silver perrhenate scheelite; DFT (PBE); volume: 15 Å³ per atom [experimental value: volume = 14.18 Å³/atom (297 K, diffraction)]
CoAgCu₃ (space group #44); MACE-MPA-0 (machine-learned potential); volume: 13 Å³ per atom
Ti3Pt3Ge2Si (space group P3m1); DFT (PBE); volume: 18 Å³ per atom
SnGe (space group #160), +2% (0001) biaxial strain; GFN1-xTB (tight binding); volume: 29 Å³ per atom
FeCo₃ (space group #65); WC; volume: 11 Å³ per atom
NbNiSi4 (space group F222); DFT (PBE); volume: 14 Å³ per atom
SnPbZrNbO₆ (space group #44), uniaxial [100] strain of +3%; r2SCAN meta-GGA; volume: 14 Å³ per atom
CdZnCl₄ (space group #12); PBE+D3(BJ); volume: 23 Å³ per atom
ZrCu (space group P4/nmm); DFT (PBEsol); volume: 17 Å³ per atom
2H-MoTe2 (space group P63/mmc), +1.2% uniaxial strain along [1-100]; vdW-DF-cx; volume: 25 Å³ per atom [experimental value: unstrained MoTe2 (P63/mmc): volume = 24.96 Å³/atom (diffraction)]
AlGaHfMoO₈ (space group #8); DFT (PBEsol); volume: 12 Å³ per atom
NaLi₃C₂O₆ (space group #12), 12 GPa; SevenNet-0 (machine-learned potential); volume: 8 Å³ per atom
D022 niobium trialuminide; r2SCAN+rVV10; volume: 16 Å³ per atom
Nb₅C₂N₃ (space group #166), 4 GPa; DFT (PBEsol); volume: 11 Å³ per atom
AlB₂N₃ (space group #12), 1 GPa; rev-vdW-DF2; volume: 10 Å³ per atom
In₂GaTe₂Se (space group #156), -4.5% (0001) biaxial strain; PET-OMAD-S (machine-learned potential); volume: 25 Å³ per atom